1. Sn₃NiSr [#107], Zr(Sr), 1 in every 5 substituted: vdW-DF3-opt2 (remark: doubtful: it includes the strain energy of another functional's geometry) ΔE_sub 2.32 eV
2. Bi₂ZnSc₆(101̄0) surface [#189], film 6.7 angstroms in thickness: PBEsol surface energy γ 1.14 J/m^2
3. Ge₂SSe [#26], 2D sheet, 2 layers thick: LDA (remark: doubtful) E_vac − E_VBM 4.62 eV; vs lab value: Ge2SSe (alloy, Pnma): ionisation energy = 5.6 eV (XPS)
4. Ta₂NbTi₂C₅ [#166]: HISS electronic DOS in a window of about ±0.4 eV centered on the Fermi energy 0.221 states/eV per atom
5. Sc3InGaN5 [R3m]: LDA calculated maximum gap around the Fermi energy 0.525 eV, calculated ε(lowest unoccupied) − ε(highest occupied) 0.525 eV
6. PtRh₃La₂P₄ [#21], Pt(Rh)⁰ (4-fold site), 30-atom supercell, elemental reference states: PBEsol defect formation enthalpy ΔH_f 0.14 eV
7. VTaGe [#62]: PET-OMAD-S (machine-learned potential) heat of formation -0.47 eV/atom
8. CaMgS2 [Cmcm], (001) surface, 13.7 Å film: rSCAN E_vac − E_CBM 1.76 eV